Simulation summary

Within DD-r2SCANH, the gallium aluminum nitride Ga2AlN3 (No. 156) (+2% uniaxial strain along [0001]) is found to have a computed band gap of 3.9 eV. As measured, Ga2AlN3 (alloy, P63mc) has a band gap of 4.09 eV (film, photoluminescence peak).

Within HSE, the tantalum oxide Ta2O5 (No. 59) (-1.6% biaxial strain in the (100) plane) is found to have a computed band gap of 3.6 eV. When unstrained Ta2O5 (phase not stated) is measured, the band gap is 4.0 eV (approximate).

Sb2O3 (No. 14) (-3.6% biaxial strain in the (010) plane, other dimensions held) was studied in DD-RSH-CAM, where its computed band gap equals 3.6 eV. Experimentally, unstrained Sb2O3 (phase not stated) has a band gap of 4.2 eV.

the rubidium magnesium silver telluride RbMgAgTe2 (No. 119) (-0.5% uniaxial strain along [001]) was studied in DD-r2SCANH, where its computed band gap equals 3.0 eV.

the yttrium gallium aluminum nitride Y2Ga2AlN5 (No. 166) was studied in evGW0@r2SCAN, where its computed band gap equals 1.7 eV.

SnGeSe3 (No. 14) was studied in DD-r2SCANH, where its computed band gap equals 1.6 eV.

LaCo2Al (R-3m) was studied in rSCAN, where its computed band gap equals 0.0 eV.

In2TeS5 (No. 1) was studied in evGW@r2SCAN, where its computed band gap equals 3.4 eV.

Within HSE, the niobium silicide NbSi (No. 198) is found to have a computed band gap of 0.0 eV.

Hg2SeTe (I-42d) (on the lattice of Cd2SeTe) was studied in HSE, where its computed band gap equals 0.0 eV.

Within evGW@r2SCAN, Al4NP2As (No. 115) is found to have a computed band gap of 2.1 eV.

NbZrTa2Si2 (I4mm) was studied in PBEsol+DMFT, where its computed band gap equals 0.0 eV.

Within r²SCAN, Ba2NiHg (R3m) (on the lattice of Ba2NiZn) is found to have a computed band gap of 0.0 eV.

the cesium rubidium gold bromide Cs3RbAuBr3 (No. 38) was studied in GGA-PBEsol, where its computed band gap equals 3.4 eV.

the magnesium zinc oxide Mg3ZnO4 (No. 47) (-1% uniaxial strain along [010]) was studied in GGA-PBEsol, where its computed band gap equals 2.9 eV.

Within sX-LDA, Sc2Se2Te (R-3m) is found to have a computed band gap of 1.6 eV.